Calculations on fluorite-type LaH2 with r2SCAN yield an a of 5.665 Å. As measured, it has a = 5.663 Å (cubic, 0 K).
With optB86b-vdW, we obtain for AuCu3-type Pt3Lu an a of 4.054 Å. In the lab, it shows a = 4.027 Å (X-ray powder diffraction).
With BLYP, we obtain for hcp Tc (space group P63/mmc) a cell volume per atom of 15.1 Å³/atom. In experiments on Tc (P63/mmc), the volume is 14.30 Å³/atom (diffraction).
With HSEsol, we obtain for α-CoI2 (space group P-3m1) a cell volume per atom of 31.6 Å³/atom.
Calculations on berndtite (SnS2) (space group P-3m1) with r2SCAN+D4 (remark: the highest polar mode's) yield a TO phonon frequency at Γ of 345 cm^-1.
Calculations on L21 SnHfNi2 with r2SCAN+D4 yield a ΔEf of -0.48 eV per atom.
With r2SCAN, we obtain for Mn2BaAs2 (space group I4/mmm) a ΔEf of -0.99 eV per atom.
Calculations on δ-Ni2Si with vdW-DF2 (remark: it relaxed far from the starting structure) yield a compression modulus of 145 GPa. In experiments on it, the bulk modulus is 147 GPa (Pbnm, third-order Birch-Murnaghan fit to 75 GPa, X-ray diffraction).
Calculations on zinc-blende GaP (space group F-43m) with AM05 yield a longitudinal sound velocity of 6.11 km/s, a transverse sound velocity of 3.61 km/s and a Debye temperature of 434 K. In experiments on it, the longitudinal speed of sound is 6.3 km/s, the transverse speed of sound is 3.75 km/s and the Debye temperature is 446 K (300 K).
Calculations on orthorhombic Ag8GeS6 with r2SCAN+D3 yield an a of 15.071 Å, a b-axis lattice constant of 7.398 Å and a lattice constant c of 10.519 Å. Experiment gives it a = 15.149, b = 7.476, c = 10.589 Å (diffraction, on the paper's own axes).
With r2SCAN0, we obtain for Bi2Ge3O9 (space group P63/m) a cell volume per atom of 14.8 Å³/atom. Measurements on it find a volume of 14.86 Å³/atom (diffraction).
Calculations on monoclinic WO3 (space group P21/c) with r2SCAN+D3 (remark: D3 may have made this false) yield a ΔEf of -2.31 eV per atom. Experimentally, WO3 (P21/c) has a formation enthalpy of -2.184 eV/atom (monoclinic, 298 K).
With MS2, we obtain for α-CaB4O7 a calculated smallest direct gap of 6.14 eV.
With PET-MAD (a learned potential that was trained on r2SCAN), at its own relaxed structure and not DFT's, we obtain for KBO2 (space group R-3c) a cell volume per atom of 14.2 Å³/atom. As measured, KBO2 (R-3c) has a volume of 14.37 Å³/atom (diffraction).
With HSE06, we obtain for Co3CeB2 (space group P6/mmm) a Debye temperature of 537 K. When Co3CeB2 (P6/mmm) is measured, the Debye temperature is 278 K (calorimetric, specific heat).
Calculations on D022 TaPd3 (space group I4/mmm) with LAK yield an a of 3.964 Å and a lattice constant c of 8.141 Å. As measured, it has a = 3.88, c = 7.978 Å (diffraction).